Simulation summary

compound & symmetry & case & observed & theory & remark & result \\
\hline
Ba$_{2}$CoHgO$_{4}$ & P2/m & - & - & PET-OMat-S (machine-learned potential) & - & lowest optical phonon at the zone centre (negative if imaginary) -227.3 cm⁻¹ \\
KInBr$_{3}$ & R3 & on the lattice of KInCl3 & - & r²SCAN0 & - & calculated smallest direct gap 3.021 eV \\
dolomite CaMgC$_{2}$O$_{6}$ & R-3 & +1.6% uniaxial strain along [11-20] & - & TASK & - & electron effective mass 2.93 electron masses \\
CsRb$_{2}$Ag$_{3}$BiSb & R3m & - & - & optB88-vdW & - & formation energy -0.38 eV per atom \\
Hf$_{4}$Nb$_{4}$Mo & I4/mmm & - & - & r2SCAN & - & density of states within about 0.2 eV of the Fermi level 1.397 states/eV per atom \\
CsHSe & P21/m & - & - & HISS & - & calculated band gap 4.07 eV \\
Ta$_{4}$Co & Ibam & - & - & HLE17 & - & density of states within about 0.2 eV of the Fermi level 1.054 states/eV per atom \\
Zr$_{3}$GeO$_{8}$ & I-42m & +2.4% shear strain between [001] and [110] & - & r2SCAN & - & energy relative to the unstrained cell 0.605 meV/atom; shear stress 0.739 GPa \\
triclinic disilver dimolybdate & - & +2% biaxial strain in the (100) plane, other dimensions held & - & r2SCAN & - & electron effective mass 1.86 electron masses \\
quartz-type germanium(IV) oxide & - & +1.5% uniaxial strain along [1-100], other dimensions held & unstrained GeO2 (hexagonal, quartz type, P3121): band gap = 6.6 eV & r2SCAN & - & calculated band gap 4.07 eV \\
indium selenobromide & P3m1 & - & - & MS2 & doubtful & hole mass (harmonic mean over directions) 0.510 m_e \\
Mn$_{2}$Fe$_{3}$Co$_{3}$ & R-3m & - & - & vdW-DF2 & - & density of states within about 0.2 eV of the Fermi level 1.631 states/eV per atom; spin polarisation near the Fermi level -1.00 %; largest spin moment on one atom 1.365 μB \\
BaInP & P6$_{3}$/mmc & - & - & HSE06 & doubtful: it includes the strain energy of another functional's geometry & formation energy -0.53 eV per atom \\
YCr$_{4}$C$_{4}$ & I4/m & - & - & PBEsol+SOC & doubtful & magnetic moment 0.04 μB per atom \\
La$_{2}$Rh$_{4}$IrAs$_{3}$ & P-4m2 & - & - & r²SCAN-L & - & density of states within about 0.2 eV of the Fermi level 0.898 states/eV per atom \\
La$_{2}$Ni$_{3}$Pd$_{4}$ & Fmmm & - & - & r2SCAN & - & volume 17.0 Å³ per atom \\
Cs$_{2}$RhF$_{6}$ & P-3m1 & - & - & HSE06 & - & calculated band gap 2.33 eV \\
γ-TaNO & - & +0.8% biaxial strain in the (100) plane & unstrained TaNO (C2/m): smallest direct gap = 2.59 eV (powder, optical) & PBEsol & - & calculated smallest direct gap 2.420 eV \\
potassium hexabromotitanate(IV) & I4/m & - & - & PBEsol & without LO-TO splitting & highest zone-center phonon 249 cm⁻¹ \\
Co$_{9}$AuSn$_{2}$ & P-3m1 & - & - & LDA & - & density of states within about 0.4 eV of the Fermi level 1.491 states/eV per atom; spin polarisation near the Fermi level -67.65 %; largest spin moment on one atom 1.673 μB \\
TaTiSi & P4/nmm & - & - & PBEsol & - & volume 16.2 Å³ per atom \\
FePtNi$_{2}$ & P4/mmm & - & - & PBEsol & - & bulk modulus 233 GPa \\
Pb3CdS4 & Pmm2 & - & - & PET-OMat-S (machine-learned potential) & - & shear modulus (Hill average) 20.87 GPa; Young's modulus (Hill average) 52.34 GPa; Poisson's ratio (Hill average) 0.254; longitudinal speed of sound in a polycrystal 3.041 km/s; transverse speed of sound in a polycrystal 1.746 km/s; elastic Debye temperature 194.6 K \\
lanthanum yttriate & R-3 & -1.5% biaxial strain in the (11-20) plane & - & r2SCAN & - & electron effective mass 0.66 electron masses \\